Computed values

formula  space group  system  theory  remark  result  measured
Mg3Zr4Al  No. 123  -  AM05  -  density of states within about 0.2 eV of the Fermi energy 0.777 states/eV per atom  -
silver metavanadate (AgVO3)  No. 12  lattice fixed to that of AgTaO3  PBE0  -  calculated band gap 3.47 eV  -
Ba3ZnS4  No. 167  -  DD-PBE0  -  calculated band gap 3.13 eV  -
Sc4P2SbAsO16  No. 71  +2.4% strain along the [010] axis, no transverse cell relaxation  SevenNet-l3i5 (machine-learned potential)  -  E_strain 5.987 meV per atom; longitudinal stress in uniaxial tension (+) or compression (−) 7.112 GPa  -
Ge2SnSiP4  No. 82  -  PET-OMAD-S (machine-learned potential)  -  lowest Γ-point phonon frequency excluding acoustic modes (imaginary reported as negative) 63.81 cm^-1  -
MnRuSi2  No. 4  -  MACE-MPA-0 (machine-learned potential)  -  bulk elastic modulus 189 GPa  -
GaBSb2  No. 160  -  r2SCAN  -  second-order elastic constant C33 166.8 GPa; second-order elastic constant C44 42.17 GPa; Poisson's ratio (Voigt–Reuss–Hill average) 0.222; HV (empirical estimate) 7.191 GPa; speed of sound (longitudinal, polycrystalline) 4.809 km/s; S-wave velocity of the polycrystalline material 2.874 km/s  -
CdSnBr6  No. 143  -  PBEsol+D3  -  calculated band gap 0.62 eV  -
RhPdBi  No. 129  -  PBEsol  doubtful: the cell is unstable against strain in DFT  second-order elastic constant C11 174.4 GPa; second-order elastic constant C12 106.7 GPa; second-order elastic constant C13 107.3 GPa; second-order elastic constant C33 236.9 GPa; second-order elastic constant C44 -22.53 GPa  -
delafossite ScCuO2  No. 166  (0001) plane strained biaxially by +4.5%  PBEsol  -  E_strain 31.84 meV per atom; average in-plane stress (tensile positive) 8.922 GPa  -
Cr3Al4Ga4  Cm  -  PET-OMat-S (machine-learned potential)  -  formation energy -0.07 eV atom⁻¹  -
In4SiO8  No. 12  pressure: 8 GPa  r2SCAN  -  mean atomic volume 12.0 Å³ per atom  -
RuIrAg3Al5  Cm  -  SevenNet-0 (machine-learned potential)  without LO-TO splitting  top zone-centre optical mode 352 cm^-1  -
BaAgZn2  No. 166  -  PET-OMat-S (machine-learned potential)  -  bulk elastic modulus 37 GPa  -
C14H8S2  No. 14  pressure: 8 GPa  SCC-DFTB+LJ (tight binding)  -  hole eff. mass (directional harmonic avg.) 2.456 m0  -
Ag3CuBr8  No. 166  pressure: 4 GPa  MACE-MPA-0 (machine-learned potential)  -  mean atomic volume 24.2 Å³ per atom  -
α-sodium cobalt oxide  -  -  LAK  -  calculated band gap 2.18 eV  -
Co3AsO8  R-3m  at 5 GPa  r2SCAN  -  cell parameter a 5.521 Å; lattice constant c 13.57 Å; ρ_calc 5.281 g/cm3; mean nearest-neighbour (NN) spacing 1.840 Å; minimum distance from O to its nearest neighbors 1.830 Å; longest O–X distance (X = first-shell neighbor) 1.886 Å  -
1T-niobium disulfide  -  -  HSE06  -  calculated band gap 0.00 eV  NbS2 (2H, P63/mmc): band gap = 0 eV (a metal, no gap)
WTa2S4Se2  No. 156  -  rev-vdW-DF2  -  density of states within about 0.2 eV of the Fermi energy 0.595 states/eV per atom  -
C6H8N2O2  No. 14  -  PBEsol+D3  -  electron effective mass 2.22 m0  -
Hf2S2SeTe  No. 8  pressure: 1 GPa  rev-vdW-DF2  -  cell parameter a 13.71 Å; lattice constant b 3.696 Å; lattice constant c 6.390 Å; ρ_calc 7.152 g/cm3; mean nearest-neighbour (NN) spacing 2.606 Å  -
Pt5PdGe3  No. 38  -  PET-OMat-S (machine-learned potential)  -  mean atomic volume 15.8 Å³ per atom  -
Y3O  No. 167  -  r2SCAN  -  density of states within about 0.2 eV of the Fermi energy 0.978 states/eV per atom  -
MnFe5GeGa  No. 38  uniaxially strained by +1% along [010]  r2SCAN  -  density of states within about 0.2 eV of the Fermi energy 0.581 states/eV per atom; degree of spin polarisation around EF -30.19 %; max. atomic spin moment ms 2.767 μB  -
beta-molybdenum disilicide  -  uniaxially strained by -3% along [0001]  r2SCAN  -  mean atomic volume 13.1 Å³ per atom  unstrained MoSi2 (I4/mmm): volume = 13.42 Å³/atom (diffraction)
CaYSeS  R3m  -  SevenNet-0 (machine-learned potential)  -  second-order elastic constant C44 43.55 GPa; Poisson's ratio (Voigt–Reuss–Hill average) 0.290; speed of sound (longitudinal, polycrystalline) 5.113 km/s; S-wave velocity of the polycrystalline material 2.781 km/s; ΘD (elastic) 322.1 K  -
Cs2CaCu2S4  No. 12  -  r2SCAN+SOC  -  formation energy -1.13 eV atom⁻¹  -
C28H26N4S4  No. 2  pressure: 4.5 GPa  MVS  -  calculated minimum direct band gap 0.854 eV  -
C7H5Br2NO2  P-1  -  r2SCAN+D3(BJ)  -  hole eff. mass (directional harmonic avg.) 2.791 m0  -
CuPS3  P42/mnm  at 3 GPa  SevenNet-l3i5 (machine-learned potential)  -  mean atomic volume 19.5 Å³ per atom  -
MnIrCoAl  No. 93  -  SevenNet-0 (machine-learned potential)  -  mean atomic volume 13.0 Å³ per atom  -